{"compound": "Ru₂GeSi", "space_group": "P2₁", "system": "-1.5% [010] uniaxial strain", "method": "DFT-PBE", "remark": "without LO-TO splitting", "top zone-centre optical mode [cm⁻¹]": 415}
{"compound": "theta-Al₂Cu", "method": "DFT-PBEsol", "remark": "doubtful: the k-mesh, or the interpolation on it, may be too coarse", "D(E) averaged from about 0.2 eV below to about 0.2 eV above E_F [states/eV per atom]": 0.340}
{"compound": "Heusler TiCo₂Sn", "space_group": "Fm-3m", "system": "-1% [110] uniaxial strain", "method": "DFT-PBEsol", "magnetization M [μ_B/atom]": 0.50, "expt.": "unstrained TiCo2Sn (Fm-3m): saturation moment per atom = 0.48 μB"}
{"compound": "Al₂NP", "space_group": "R3m", "system": "under +2.25% shear between [0001] and [1-100]", "method": "PBE+D3(BJ)", "nearest-neighbor distance averaged over all atoms [Å]": 2.022, "shortest N nearest-neighbour distance [Å]": 1.899, "longest center-to-vertex distance in the N coordination polyhedron [Å]": 2.059}
{"compound": "LaLuGeI₂", "system": "two-dimensional structure", "method": "DFT-PBE", "remark": "doubtful", "IP [eV]": 4.63}
{"compound": "rutile MoO₂", "space_group": "P4₂/mnm", "system": "P21/c symmetry prior to optimization", "method": "DFT-PBE", "remark": "doubtful", "D(E) averaged from about 0.2 eV below to about 0.2 eV above E_F [states/eV per atom]": 0.303, "spin polarization P close to the Fermi level [%]": 66.93}
{"compound": "damiaoite (PtIn₂)", "system": "-2% (001) biaxial strain", "method": "DFT-PBEsol", "calculated E_g [eV]": 0.00}
{"compound": "CdHgSe₂", "space_group": "P3m1", "method": "DFT-HSE06", "calculated minimum direct energy gap [eV]": 0.581}
{"compound": "Mg₂ZnO₃", "space_group": "P-3m1", "system": "+2% (0001) biaxial strain", "method": "PET-OMAD-S (machine-learned potential)", "mean atomic volume [Å³/atom]": 11.4}
{"compound": "GeSi₇", "space_group": "P-4m2", "method": "GW (G0W0 from PBE)", "calculated E_g [eV]": 0.99}
{"compound": "SiO₂", "space_group": "P6₂22", "method": "DFT-PBE", "cell length a [Å]": 5.131, "unit-cell edge length c [Å]": 5.613, "ρ_calc [g/cm^3]": 2.339, "nearest-neighbor distance averaged over all atoms [Å]": 1.632, "minimum Si–neighbor distance d_min [Å]": 1.632, "expt.": "a = 5.01, c = 5.446 Å (β-quartz), density = 2.53 g/cm³ (β-quartz, high-temperature form)"}
{"compound": "KO₄Cl", "space_group": "F-43m", "system": "pressurized to 3 GPa", "method": "SevenNet-0+D3(BJ) (machine-learned potential)", "mean atomic volume [Å³/atom]": 15.7, "expt.": "KO4Cl (F-43m) at ambient pressure: volume = 17.37 Å³/atom (diffraction)"}
{"compound": "MoSe2", "system": "sheet", "method": "MS2", "E_vac − E_CBM [eV]": 3.95}
{"compound": "Sc₄IrCuZn₂", "space_group": "R-3m", "method": "DFT-r2SCAN", "mean atomic volume [Å³/atom]": 17.5}
{"compound": "ZnS", "space_group": "P63/mmc", "method": "WC", "remark": "doubtful: it includes the strain energy of another functional's geometry", "relative energy E_rel vs. the P63mc (form 1) polymorph [meV atom⁻¹]": 212.5}
{"compound": "GaN", "method": "DFT-PBE", "mean atomic volume [Å³/atom]": 12.2, "expt.": "volume = 11.52 Å³/atom (diffraction)"}
{"compound": "β-Si3N4", "space_group": "P63/m", "system": "+1% biaxial strain in the (0001) plane", "method": "DFT-PBE", "remark": "doubtful", "E_strained − E_unstrained [meV atom⁻¹]": 3.433}
{"compound": "CaC2-type BaO₂", "system": "under +3.6% shear between [001] and [100]", "method": "PBE0@PBE", "calculated E_g [eV]": 4.74}
{"compound": "ZrSiC2", "space_group": "P63mc", "system": "-2.25% uniaxial strain along [0001], other dimensions held", "method": "optB88-vdW", "direction-averaged hole mass m_h (harmonic mean) [m_0]": 0.689}
{"compound": "Si₅GeN₈", "space_group": "Cc", "method": "PET-MAD-S 1.6 (machine-learned potential)", "mean atomic volume [Å³/atom]": 10.7}
{"compound": "HfTaNb2Si4", "space_group": "Pmmm", "system": "at 5 GPa", "method": "DFT-PBE", "D(E) averaged from about 0.2 eV below to about 0.2 eV above E_F [states/eV per atom]": 0.461}
{"compound": "MgZn4O5", "space_group": "P63mc", "method": "DFT-PBEsol", "calculated minimum direct energy gap [eV]": 1.000, "expt.": "Mg0.2Zn0.8O (wurtzite, P63mc): band gap = 3.58 eV (film, 300 K, UV-Vis transmittance and reflectance)"}
{"compound": "ZrHfO₄", "space_group": "Cmmm", "method": "DFT-PBE", "mean atomic volume [Å³/atom]": 12.8}
{"compound": "In₂AlP₂Sb", "space_group": "I-4m2", "method": "PW91", "remark": "without LO-TO splitting", "top zone-centre optical mode [cm⁻¹]": 368}
{"compound": "HgClI", "space_group": "P-4m2", "system": "under +1.5% shear between [100] and [001]", "method": "GW (G0W0 from PBE)", "calculated E_g [eV]": 1.48}
{"compound": "SnSi₄C₅", "space_group": "R3m", "method": "DFT-PBE", "direction-averaged hole mass m_h (harmonic mean) [m_0]": 0.612}
{"compound": "Sc2InN3", "space_group": "Immm", "method": "DFT-PBE", "calculated minimum direct energy gap [eV]": 1.653}
{"compound": "Mg₂ZrTiO₆", "space_group": "P4/mmm", "system": "at 5 GPa, relaxed from the Cmmm structure", "method": "DFT-PBEsol", "ΔH relative to P4/mmm [meV atom⁻¹]": 0.000}
{"compound": "Cd4ZnTe5", "space_group": "Imm2", "method": "DFT-PBE", "cell length a [Å]": 4.596, "unit-cell edge length b [Å]": 23.03, "unit-cell edge length c [Å]": 6.512, "ρ_calc [g/cm^3]": 5.556, "nearest-neighbor distance averaged over all atoms [Å]": 2.782}
{"compound": "ScGa4Al3N8", "space_group": "Pm", "system": "-3% uniaxial strain along [100]", "method": "PET-OMat-S (machine-learned potential)", "mean atomic volume [Å³/atom]": 11.5}
{"compound": "PbSi₇", "space_group": "Cm", "method": "GFN1-xTB (tight binding)", "mean atomic volume [Å³/atom]": 24.1}
{"compound": "defect chalcopyrite ZnGa₂Se₄", "space_group": "I-4", "method": "PBE+D3(BJ)", "direction-averaged hole mass m_h (harmonic mean) [m_0]": 0.282}